r²SCAN run on CGe3Sn6 (R3m, rhombohedral), pressure: 1.5 GPa finished: volumetric change = -2.553 %
r²SCAN run on lead copper sulfide (Pb2CuS3) (Immm, orthorhombic) finished: lowest zone-center optical phonon frequency (negative if imaginary) = -34.33 cm⁻¹
HSE run on TaPd2 (Cmcm), +0.8% biaxial strain in the (001) plane (remark: doubtful) finished: volume = 15.9 Å³/atom [observed: unstrained TaPd2 (Immm): volume 15.36 Å³/atom (diffraction)]
PET-OMat-S (machine-learned potential) run on calcium lutetium sulfide (Ca2LuS3) (P-3m1, trigonal) finished: Voigt–Reuss–Hill shear modulus = 44.90 GPa, Young's modulus E in the Hill approximation = 109.8 GPa, elastic constant C11 = 122.6 GPa, elastic constant C12 = 31.10 GPa, elastic constant C13 = 43.30 GPa, elastic constant C33 = 114.0 GPa
HSE run on half-Heusler GePtTi finished: theoretical E_g = 1.64 eV
DD-RSH-CAM run on zinc-blende CdTe (F-43m) finished: theoretical E_g = 1.53 eV [observed: band gap 1.5 eV (zinc blende)]
HSE run on Ti3MoC2N2 (Cmmm) finished: theoretical E_g = 0.00 eV
GGA-PBEsol run on intermetallic Sr2Pd3In (R-3m, rhombohedral) finished: bulk elastic modulus = 80 GPa
GGA-PBEsol run on PtIr2Cu3 (P-6m2), +1.5% biaxial strain in the (0001) plane finished: DOS within ~0.2 eV of E_F = 1.182 states/eV per atom, energy difference ΔE with respect to the unstrained lattice = 9.324 meV atom⁻¹, mean in-plane stress σ_∥ (positive = tensile) = 6.986 GPa
HSE run on In2O3 (Pbcn), +3% biaxial strain in the (010) plane finished: lattice constant a = 8.207 Å, b-axis length = 5.362 Å, cell parameter along the c axis = 5.765 Å, ρ = 7.269 g/cm3, average nearest-neighbor distance = 2.137 Å, shortest O–neighbor distance in the first coordination shell = 2.131 Å [observed: In2O3 (Pbcn): a = 7.929, b = 5.482, c = 5.59 Å (powder, on the paper's own axes); unstrained In2O3 (cubic, Ia-3): density 7.18 g/cm³ (298 K)]
GFN1-xTB (tight binding) run on B7N4P3 (I-4m2) finished: elastic Debye temperature θ_D = 1304 K
r²SCAN run on tetragonal tungstic oxide (P4/ncc, tetragonal), +3% [110] uniaxial strain finished: lowest zone-center optical phonon frequency (negative if imaginary) = -257.8 cm⁻¹
MACE-MPA-0 (machine-learned potential) run on intermetallic Rh2SnPb3 (Pn-3m, cubic) finished: formation energy = -0.12 eV atom⁻¹
r2SCAN+SOC run on BaCaAg2Sn2 (Imm2), -2.25% biaxial strain in the (100) plane, other dimensions held finished: theoretical E_g = 0.00 eV
PBEsol+DMFT run on CsRbV2P4 (F-43m) finished: theoretical E_g = 0.00 eV
GGA-PBEsol run on BaC4Mg3N8 (R-3m, rhombohedral) finished: one-third of the trace of the high-frequency dielectric tensor = 3.517, directionally averaged long-wavelength refractive index = 1.875, linear birefringence (e-ray index minus o-ray index) = 0.480